ordered ZrS0.5Se1.5 (P-3m1, no. 164) was studied in revPBE (remark: doubtful: the gap is so narrow that the bands may be crossed or inverted), where its theoretical band-gap energy equals 0.14 eV.
Within DFT (r2SCAN), PbSiCSn (Cm, no. 8) is found to have an electronic density of states near the Fermi level (within about 0.4 eV) of 0.314 states/eV per atom.
Within DFT (r2SCAN), Li2TiTa (Pmm2, no. 25) (on the lattice of Li2ScTa) is found to have a theoretical band-gap energy of 0.00 eV.
Within DFT (LDA), Al3Ta3N8 (P-6, no. 174) (remark: doubtful) is found to have a m_h* (harmonic average over directions) of 1.389 m₀.
Within PET-OMat-S (machine-learned potential), TaNbV2N4 (Pm, no. 6) (-0.75% uniaxial strain along [100]) is found to have a volume of 9.9 Å³ per atom.
Mn3B (Cmcm, no. 63) was studied in MACE-MPA-0 (machine-learned potential), where its lowest optical phonon frequency at Γ (imaginary shown as negative) equals 151.3 cm-1.
ordered In0.5Al0.5Sb (Amm2, no. 38) was studied in PBE+D3(BJ) (remark: doubtful: it relaxed to a cell whose proportions differ from the given one's by over 8%), where its electronic density of states near the Fermi level (within about 0.2 eV) equals 0.352 states/eV per atom.
Zr5C2N3 (R-3m, no. 166) was studied in DFT (r2SCAN), where its electronic density of states near the Fermi level (within about 0.2 eV) equals 0.239 states/eV per atom.
When BiScO3 (C2) is measured, the volume is 13.73 Å³/atom (diffraction). Within revTPSS, BiScO3 (bismuth scandium oxide) (R-3c, no. 167) is found to have a volume of 13.3 Å³ per atom.
Within DFT-PBEsol, SnGeSi4 (Imm2, no. 44) (+1.5% biaxial strain in the (001) plane) is found to have a lattice parameter along the a axis of 4.052 Å, a b lattice parameter of 4.058 Å, a c-axis length of 16.77 Å, a density ρ of 3.659 g/cm3, an average nearest-neighbor distance of 2.436 Å and a shortest bond length from Ge to its first coordination sphere of 2.430 Å.
Measurements on TiO2 (rutile, P42/mnm) at ambient pressure find a density of 4.26 g/cm³ (specific gravity). Within DFT-PBE, TiO2 (titanium(IV) oxide) (P42/nmc, no. 137) (at 2 GPa) is found to have a lattice parameter along the a axis of 3.387 Å, a c-axis length of 5.244 Å, a density ρ of 4.409 g/cm3 and an average nearest-neighbor distance of 1.896 Å.
Within DFT-PBE, Pb2Sn2S2TeSe (Pmm2, no. 25) (+2% biaxial strain in the (001) plane) is found to have a theoretical band-gap energy of 0.00 eV.
Within DFT (r2SCAN), Li2RhIn (F-43m, no. 216) (at 5 GPa) is found to have a volume of 14.5 Å³ per atom.
Heusler Co2MnSb (Fm-3m) was studied in DFT-PBEsol, where its volume equals 13.0 Å³ per atom.
Within DFT-PBEsol, HfSi3C4 (P3m1, no. 156) (at 15 GPa) is found to have a theoretical E_g^dir of 1.256 eV.
InGa5P6 (P3m1) was studied in PET-OMAD-S (machine-learned potential), where its bulk elastic modulus equals 75 GPa.